Computed values

Task: estimate the DFT (PBE) result for Sc7AlN8 [P2/m].
Answer: heat of formation -1.78 eV atom⁻¹

Task: estimate the DFT (PBE) result for hexagonal Be [No. 194] (remark: doubtful; without LO-TO splitting).
Answer: ω_max(Γ) 792 cm-1

Q: What does DFT (LDA) give for B3 ZnO (shear strain of +5.4% between the [001] and [110] directions)?
A: The harmonic mean of the directional hole effective masses is 0.379 m_e, the strain energy is 6.767 meV atom⁻¹ and the shear stress component is 3.483 GPa.
As measured, unstrained ZnO (P63mc) has a hole mass of 0.59 m_e (overall value).

Q: What does r2SCAN+rVV10 give for orthorhombic CsFeS2 [No. 71]?
A: The calculated energy gap is 1.36 eV.

Q: What does DFT (PBEsol) give for hexagonal GdGaGe [No. 187] (remark: doubtful)?
A: The density of electronic states g(E) within roughly 0.2 eV on either side of the Fermi level is 0.272 states/eV per atom and the degree of spin polarisation around E_F is -3.77 %.

Q: What does DFT (PBEsol) give for hexagonal Zr3W2Si3 [No. 193] (shear strain of +5.4% between the [11-20] and [1-100] directions)?
A: The average nearest-neighbor distance is 2.645 Å, the d_min(Si–first shell) is 2.635 Å and the largest Si–ligand distance in the first coordination shell is 3.091 Å.

Task: estimate the DFT (PBE) result for trigonal Nb2Te3Se [No. 156] (remark: doubtful: it includes the strain energy of another functional's geometry).
Answer: heat of formation -0.49 eV atom⁻¹

Q: What does HSE06@PBE give for a two-dimensional crystal of GeSe (ε_biax = -1% in plane)?
A: The electron affinity is 3.08 eV.

Q: What does DFT (LDA) give for monoclinic RhCo3 [No. 11] (biaxial ε_∥ = -4.5%, (100) plane)?
A: The V/N is 10.5 Å^3/atom.

Task: estimate the DFT (r2SCAN) result for AuCuO [Cmme].
Answer: calculated energy gap 0.41 eV

Q: What does DFT (PBEsol) give for Na6SiWO8 [P2] (+0.5% biaxial strain in the (100) plane)?
A: The calculated minimum direct energy gap is 3.058 eV.

Q: What does MACE-MPA-0 (machine-learned potential) give for Heusler MgNi2In (biaxial ε_∥ = -0.75%, (001) plane)?
A: The strain energy is 0.438 meV atom⁻¹ and the mean in-plane stress (negative in compression) is -0.619 GPa.

Q: What does rSCAN give for orthorhombic MnFePtCo [No. 47] (biaxial ε_∥ = +1%, (100) plane) (remark: doubtful: it relaxed to a cell whose proportions differ from the given one's by over 8%)?
A: The V/N is 13.3 Å^3/atom.

Task: estimate the HSE06@PBE result for hexagonal MoSeTe [No. 187] (biaxial ε_∥ = +3.6%, (0001) plane) (remark: doubtful: the step to a band edge, which was taken from another method's bands, may not hold here).
Answer: calculated energy gap 0.56 eV

Q: What does EAM (force field) give for monoclinic TaW2Mo3 [No. 6] (-0.75% [100] uniaxial strain)?
A: The strain energy is 0.943 meV atom⁻¹ and the uniaxial stress (+ tensile, − compressive) is -2.525 GPa.

Task: estimate the rev-vdW-DF2 result for rhombohedral LiCoPO4 [No. 148].
Answer: largest single-site spin moment (m_max) 2.535 μB and ΔE (vs. Pnma phase) 46.11 meV atom⁻¹
Measurements on LiCoPO4 (olivine, orthorhombic, Pnma) find an ordered moment of 3.54 μB (single crystal, for Co, 2 K, single-crystal neutron diffraction).